Calculated properties

| compound | space group | system | experiment | functional | result |
|---|---|---|---|---|---|
| tetragonal O2SnZn | P4mm | - | - | PBE+D3(BJ) | mass per unit volume 5.352 g/cm^3; mean nearest-neighbour (NN) spacing 2.076 Å; lattice parameter a 3.888 Å; c 4.436 Å; average Zn-site bond length (4 nearest neighbors) 2.021 Å |
| Ta4HfNbC2N4 | P3m1 | - | - | PBE | mass per unit volume 13.13 g/cm^3; mean nearest-neighbour (NN) spacing 2.234 Å; lattice parameter a 3.009 Å; c 17.34 Å; average Hf-site bond length (6 nearest neighbors) 2.317 Å |
| monoclinic AlLuO3 | P21/m | - | AlLuO3 (perovskite, Pnma): density 8.34 g/cm³ (single crystal) | PBEsol | mass per unit volume 7.533 g/cm^3; mean nearest-neighbour (NN) spacing 1.970 Å; lattice parameter a 5.781 Å; unit-cell edge length b 3.090 Å; c 6.172 Å; β (conventional cell) 91.95 degrees |
| tetragonal BaO6Pb2Sr | P4/mmm | - | - | PBE | mass per unit volume 7.588 g/cm^3; mean nearest-neighbour (NN) spacing 2.329 Å; lattice parameter a 4.317 Å; c 8.633 Å; average Pb-site bond length (6 nearest neighbors) 2.159 Å |
| hexagonal GeNi6Si2 | P-6 | at 20 GPa | - | PBEsol | mass per unit volume 8.784 g/cm^3; mean nearest-neighbour (NN) spacing 2.288 Å; shortest center-to-vertex distance in the Ni coordination polyhedron 2.248 Å; volume strain εV -8.177 % |
| SrPbTi2O6 | I4mm | - | - | PBE | mass per unit volume 6.285 g/cm^3; mean nearest-neighbour (NN) spacing 2.028 Å; lattice parameter a 5.534 Å; c 8.395 Å; average Sr-site bond length (4 nearest neighbors) 2.639 Å |
| tetragonal Al3InN4 | I4/mmm | - | - | PBEsol | mass per unit volume 5.487 g/cm^3; mean nearest-neighbour (NN) spacing 2.046 Å; lattice parameter a 4.264 Å; c 8.381 Å; average Al-site bond length (6 nearest neighbors) 2.106 Å |
| A15 SbV3 | Pm-3n | - | a = 4.9 Å (diffraction) | PBE | mass per unit volume 7.603 g/cm^3; mean nearest-neighbour (NN) spacing 2.539 Å; lattice parameter a 4.932 Å; average V-site bond length (14 nearest neighbors) 2.866 Å |
| zinc-blende cadmium sulfide | F-43m | +0.75% biaxial strain in the (110) plane | unstrained CdS (cubic, F-43m): density 4.82 g/cm³ | PBEsol | mass per unit volume 4.800 g/cm^3; mean nearest-neighbour (NN) spacing 2.531 Å; shortest center-to-vertex distance in the Cd coordination polyhedron 2.531 Å; d_max from Cd to its first coordination shell 2.534 Å; relative change in the (110) interplanar spacing -0.759 % |
| PdCo3 | Fm-3m | - | - | PBEsol | mass per unit volume 9.968 g/cm^3; mean nearest-neighbour (NN) spacing 2.484 Å; lattice parameter a 5.736 Å; average Co-site bond length (8 nearest neighbors) 2.484 Å |
| tetragonal GeSc2Te4 | I-4m2 | - | - | PBEsol | mass per unit volume 5.709 g/cm^3; mean nearest-neighbour (NN) spacing 2.884 Å; lattice parameter a 5.825 Å; c 11.54 Å; average Sc-site bond length (6 nearest neighbors) 2.901 Å |
| monoclinic AlInN3Y | P21 | - | - | PBE | mass per unit volume 5.194 g/cm^3; mean nearest-neighbour (NN) spacing 2.014 Å; lattice parameter a 6.091 Å; unit-cell edge length b 5.402 Å; c 6.101 Å; β (conventional cell) 119.7 degrees |
| tetragonal Al2BaHfO6 | I-42m | - | - | PBEsol | mass per unit volume 7.235 g/cm^3; mean nearest-neighbour (NN) spacing 2.016 Å; lattice parameter a 5.310 Å; c 7.581 Å; average Ba-site bond length (20 nearest neighbors) 2.928 Å |
| body-centered cubic niobium | - | - | density 8.58 g/cm³ (bcc), a = 3.3 Å (bcc, 293 K) | PBE | mass per unit volume 8.535 g/cm^3; mean nearest-neighbour (NN) spacing 2.864 Å; lattice parameter a 3.307 Å; average Nb-site bond length (8 nearest neighbors) 2.864 Å |
| hexagonal AsBrW | P-6m2 | - | - | PBE+D3(BJ) | mass per unit volume 9.595 g/cm^3; mean nearest-neighbour (NN) spacing 2.601 Å; lattice parameter a 3.201 Å; c 26.43 Å |
| cubic AgBi | Fm-3m | - | - | PBEsol | mass per unit volume 10.58 g/cm^3; mean nearest-neighbour (NN) spacing 2.918 Å; lattice parameter a 5.837 Å; average Ag-site bond length (6 nearest neighbors) 2.918 Å |
| cubic hafnium nitride | F-43m | - | HfN (NaCl type, Fm-3m): density 13.8 g/cm³ (X-ray density) | PBEsol | mass per unit volume 11.13 g/cm^3; mean nearest-neighbour (NN) spacing 2.105 Å; lattice parameter a 4.861 Å; minimum nearest-neighbour distance for Hf 2.105 Å |
| tetragonal LaO6Sc2Y | P4/mmm | - | - | PBEsol | mass per unit volume 5.387 g/cm^3; mean nearest-neighbour (NN) spacing 2.155 Å; lattice parameter a 3.996 Å; c 7.988 Å; average Sc-site bond length (6 nearest neighbors) 1.998 Å |
| cubic AlO6TiY2 | Fm-3m | - | - | PBEsol | mass per unit volume 5.440 g/cm^3; mean nearest-neighbour (NN) spacing 2.009 Å; lattice parameter a 7.522 Å; average Y-site bond length (12 nearest neighbors) 2.660 Å |
| trigonal N2VW | P-3m1 | - | - | PBEsol | mass per unit volume 11.82 g/cm^3; mean nearest-neighbour (NN) spacing 2.091 Å; lattice parameter a 2.787 Å; c 5.491 Å; average V-site bond length (6 nearest neighbors) 2.067 Å |
| ZnGeSi2N4 | I-4 | - | - | PBEsol | mass per unit volume 4.638 g/cm^3; mean nearest-neighbour (NN) spacing 1.857 Å; lattice parameter a 4.691 Å; c 8.141 Å; average Zn-site bond length (4 nearest neighbors) 2.121 Å |
| hexagonal platinum silicide | P63/mmc | - | PtSi (orthorhombic, Pnma): density 12.4 g/cm³ (298 K) | PBEsol | mass per unit volume 11.82 g/cm^3; mean nearest-neighbour (NN) spacing 2.513 Å; lattice parameter a 3.707 Å; c 5.269 Å; average Si-site bond length (6 nearest neighbors) 2.513 Å |
| tetragonal Ge2HfO6Sn | P4/mmm | - | - | PBE | mass per unit volume 6.574 g/cm^3; mean nearest-neighbour (NN) spacing 2.197 Å; lattice parameter a 4.095 Å; c 8.111 Å; average Ge-site bond length (12 nearest neighbors) 2.886 Å |
| monoclinic Al5In3Sb8 | Cm | - | - | PBEsol | mass per unit volume 4.857 g/cm^3; mean nearest-neighbour (NN) spacing 2.689 Å; lattice parameter a 29.13 Å; unit-cell edge length b 4.450 Å; c 7.694 Å; β (conventional cell) 95.03 degrees |